{"formula": "Al3In3P5As", "sg": "Cm, no. 8", "xc": "HSE06", "atomic volume [Å3/atom]": 23.4}
{"formula": "Al2Ga2AsSb3", "sg": "R3m, no. 160", "xc": "HSE03", "atomic volume [Å3/atom]": 27.8}
{"formula": "zabuyelite (Li2CO3)", "sg": "C2/c", "xc": "PET-OMAD-S (machine-learned potential)", "atomic volume [Å3/atom]": 9.7, "expt.": "volume = 9.73 Å³/atom (diffraction)"}
{"formula": "K2AgSbO4", "sg": "I-4", "case": "+2% biaxial strain in the (001) plane", "xc": "r2SCAN", "atomic volume [Å3/atom]": 18.5}
{"formula": "Co-Au-Bi compound CoAuBi3", "sg": "P21/m, no. 11", "xc": "HSE06", "atomic volume [Å3/atom]": 24.5}
{"formula": "MoNi2Ga", "sg": "P4/mmm", "xc": "r2SCAN+SOC", "atomic volume [Å3/atom]": 12.4}
{"formula": "lead germanide (PbGe5)", "sg": "P-4m2, no. 115", "xc": "HSE06", "atomic volume [Å3/atom]": 25.7}
{"formula": "bismuth nitride (Bi2N)", "sg": "I41/amd, no. 141", "xc": "LDA", "atomic volume [Å3/atom]": 20.8}
{"formula": "yttrium hafnium phosphide (Y2HfP3)", "sg": "I4/mmm, no. 139", "xc": "revTPSS", "atomic volume [Å3/atom]": 20.6}
{"formula": "ceria (ceric oxide)", "sg": "Fm-3m, no. 225", "case": "biaxially strained by -1.5% in the (110) plane", "xc": "SevenNet-l3i5 (machine-learned potential)", "atomic volume [Å3/atom]": 13.4, "expt.": "unstrained CeO2 (Fm-3m): volume = 13.19 Å³/atom (295 K, diffraction)"}
{"formula": "La5P4As", "sg": "Immm, no. 71", "xc": "PBEsol", "atomic volume [Å3/atom]": 27.1}
{"formula": "L10 PdMn", "sg": "P4/mmm, no. 123", "xc": "HSE06", "atomic volume [Å3/atom]": 15.6, "expt.": "volume = 14.84 Å³/atom (diffraction)"}
{"formula": "MgSi2O5", "sg": "Cmcm, no. 63", "xc": "N12", "atomic volume [Å3/atom]": 9.2}
{"formula": "Sn3Si2C3", "sg": "Fmm2, no. 42", "xc": "PBEsol", "remark": "doubtful: it relaxed to a cell whose proportions differ from the given one's by over 8%", "atomic volume [Å3/atom]": 16.9}
{"formula": "HfFeIrGa", "sg": "F-43m", "xc": "HISS", "atomic volume [Å3/atom]": 14.5}
{"formula": "La-Y-Pd-Ga compound LaYPdGa", "sg": "Amm2, no. 38", "xc": "PBEsol", "atomic volume [Å3/atom]": 24.1}
{"formula": "L12 Rh3Nb", "xc": "HSE06", "atomic volume [Å3/atom]": 14.2, "expt.": "volume = 14.43 Å³/atom (diffraction)"}
{"formula": "SnGa4Sb2Te", "sg": "I-42m, no. 121", "xc": "LDA", "atomic volume [Å3/atom]": 28.2}
{"formula": "Ca-Zn-Ga compound CaZnGa2", "sg": "R-3m, no. 166", "xc": "r2SCAN-L", "atomic volume [Å3/atom]": 20.9}
{"formula": "barium disulfide", "sg": "I4/mcm, no. 140", "xc": "rMS-RPBEl", "atomic volume [Å3/atom]": 28.8, "expt.": "BaS2 (C2/c): volume = 29.04 Å³/atom (diffraction)"}
{"formula": "magnesium metasilicate", "sg": "P21/m, no. 11", "xc": "LDA", "atomic volume [Å3/atom]": 10.8, "expt.": "MgSiO3 (Pbca): volume = 10.41 Å³/atom (diffraction)"}
{"formula": "La-Pt-Zn-Ag compound La2Pt4ZnAg3", "sg": "C222, no. 21", "case": "biaxially strained by -1% in the (100) plane", "xc": "HSE06", "atomic volume [Å3/atom]": 20.4}
{"formula": "manganese cobalt germanide (Mn2CoGe)", "sg": "F-43m, no. 216", "case": "uniaxial strain ∥ [001]: -1.5%", "xc": "PBEsol", "atomic volume [Å3/atom]": 11.2}
{"formula": "cadmium mercury zinc sulfide (CdHg2Zn2S5)", "sg": "R3m, no. 160", "xc": "PBEsol", "atomic volume [Å3/atom]": 22.6}